BEEF-vdW predicts that double perovskite Cs2NaFeCl6 (Fm-3m) has a theoretical smallest valence-to-conduction band separation at the same k-point of 1.19 eV. When it is measured, the optical gap is 2.48 eV (at 90 K, by optical absorption, on a single crystal).
vdW-DF-cx gives rhombohedral bismuth iron oxide a C33 of 147 GPa, a C44 of 38.8 GPa and a C66 of 44.8 GPa. In experiments on BiFeO3 (R3c), the C44 is 40 GPa (by acoustic pump-probe spectroscopy, on a single crystal).
LDA predicts that YCrO4 (yttrium chromate(V)) (I41/amd) has a volume of 12.6 A^3/atom. In experiments on it, the volume is 13.17 Å³/atom (diffraction).
optB86b-vdW gives the La-Pt compound LaPt (Cmcm) a unit-cell edge length a of 3.949 angstrom, a b-axis lattice constant of 11.087 angstrom and a c-axis length of 4.545 angstrom. As measured, it has a = 3.974, b = 11.037, c = 4.558 Å (on the paper's own axes).
HSEsol predicts that monoclinic dibarium titanate has a theoretical VBM–CBM gap of 5.73 eV.
PBE+D3 gives vacancy-ordered double perovskite cesium hexabromostannate(IV) (Fm-3m) a formation enthalpy of -1.29 eV per atom.
rev-vdW-DF2 gives rhombohedral elemental sulfur (R-3) a unit-cell edge length a of 10.636 angstrom and a c-axis length of 4.192 angstrom. In the lab, it shows a = 10.818, c = 4.28 Å (rhombohedral, S6 rings, 298 K, X-ray diffraction).
PBE+D3 predicts that NaAsS2 (P21/c) has a unit-cell edge length a of 5.734 angstrom, a b-axis lattice constant of 11.167 angstrom, a c-axis length of 5.513 angstrom and an angle between the a and c axes of 92.59 °.